First-principles data

At the DFT-PBEsol level, monoclinic MoTaNb$_{2}$W$_{4}$ in C2/m, No. 12 shows a ΔE$_{f}$ of -0.08 eV atom⁻¹.

In experiments on Ga0.4Al0.6N (alloy, wurtzite, P63mc), the band gap is 4.72 eV (film, 295 K, optical transmission). At the DFT-HSE06 level, rhombohedral ordered Ga$_{0.4}$Al$_{0.6}$N in R3m, No. 160 shows a computed lowest direct band-gap energy E$_{dir}$ of 3.998 eV.

According to DFT-r2SCAN, orthorhombic nickel monosilicide (NiSi) in Pmmn, No. 59 (shear strain of +1.5% between the [010] and [100] directions) has a lowest optical-branch frequency at the BZ center (negative for an imaginary mode) of 184.7 1/cm.

According to rMS-RPBEl, tetragonal Si$_{5}$CGe$_{4}$ in I$\bar{4}$m2, No. 119 (pressure: 6 GPa) has an average volume per atom of 17.9 Å³/atom.

According to AM05, tetragonal CoAl$_{3}$ in P4/mmm, No. 123 has an average volume per atom of 13.8 Å³/atom.

At the DFT-HSE06 level, rhombohedral LuAgSSe in R$\bar{3}$m, No. 166 (under biaxial strain of +1.5% in the (11$\bar{2}$0) plane) shows a computed lowest direct band-gap energy E$_{dir}$ of 2.304 eV.

At the optB88-vdW level, orthorhombic Cu$_{2}$HgSnSe$_{2}$Te$_{2}$ in Fmm2, No. 42 (under uniaxial strain of -1% in the [010] direction) shows a mean density of states in a window of roughly ±0.2 eV centred on E$_{F}$ of 0.131 states/eV per atom, an elastic strain energy of 0.346 meV atom⁻¹ and a uniaxial stress σ (positive in tension) of -0.436 GPa.

At the DFT-HSE06 level, trigonal Ti$_{6}$O in P$\bar{3}$1m, No. 162 (under biaxial strain of +2% in the (11$\bar{2}$0) plane) (remark: without LO-TO splitting) shows a maximum zone-center phonon frequency (no LO-TO splitting) of 498 1/cm.